DFT results

At the r2SCAN with HSE06 band edges level, interstitial Li in Cu3N [Pm-3m] (in equilibrium with the phases into which the crystal would decompose) (remark: Its formation energy is below zero at every Fermi level, so either the crystal takes up this defect in bulk, or a competing phase that would limit it isn't listed) shows an E_form at the VBM (q = +1) of -1.13 eV and an E_form at the VBM (q = 0) of -0.29 eV.
According to r2SCAN meta-GGA, Fe0.62Ta0.06B0.32 glass (remark: a learned potential made the glass; the density missed its lab check) has a mean coordination by solid-angle shells of 11.800 and a mean bond length by solid-angle shells of 2.43 Å.
At the r2SCAN + spin-orbit coupling level, FeNi5Sb [P4/mmm] shows a magneto-crystalline anisotropy energy density K_MCA of -0.49 MJ/m³ and a magnetocrystalline anisotropy (MCA) of -0.14 meV per magnetic atom.
At the r2SCAN meta-GGA level, the 197Au Mössbauer spectrum of Ag8Au2Sn [C2/m] shows an electric quadrupole splitting at the gold nucleus of 0.36 mm/s, a main component V_zz of the EFG tensor at Au of 3.40 ×10²¹ V/m² and an EFG asymmetry (Au) of 0.02.
Experimentally, LiI (Fm-3m) has a highest zone-centre phonon of 144 cm⁻¹ (film, far-infrared transmission). According to DFT (PBE), LiI [Fm-3m] (remark: without LO-TO splitting) has a highest Γ-point phonon frequency of 117 1/cm.
At the r2SCAN + spin-orbit coupling level, MnPt2Zn [I4/mmm] shows an orbital magnetic moment of manganese with spins along c of 0.037 μ_B and a local orbital moment on Mn for spin quantisation along the a axis of 0.032 μ_B.
According to r2SCAN meta-GGA, K3HgPb4 [Pmmn] has a main component V_zz of the EFG tensor at Hg of -30.7 ×10²¹ V/m², an EFG asymmetry (Hg) of 0.43, a Hg NQCC (absolute value) of 287 MHz and a highest Hg NQR frequency of 148 MHz.
At the r2SCAN+rVV10 level, a film of NbAs(001) on AgGaSe2(110) (remark: this method failed a lab check: work of separation) shows a separation work of 0.64 J/m2.
At the r2SCAN meta-GGA level, Nb5Mn4Fe [P4/mmm] shows an energy above the convex hull of 78 meV per atom.
At the r2SCAN + spin-orbit coupling level, LaFe5Ga7 [Imm2] shows an orbital magnetic moment of lanthanum with spins along c of -0.007 μ_B and a La orbital magnetic moment (spin quantization axis along b) of -0.013 μ_B.
At the r2SCAN meta-GGA level, La3Si [Pnma] shows a main component V_zz of the EFG tensor at Si of 1.43 ×10²¹ V/m² and an EFG asymmetry (Si) of 0.96.
At the r2SCAN + spin-orbit coupling level, MnRu2Ir5 [I4/mmm] shows an orbital magnetic moment of ruthenium with spins along c of -0.006 μ_B.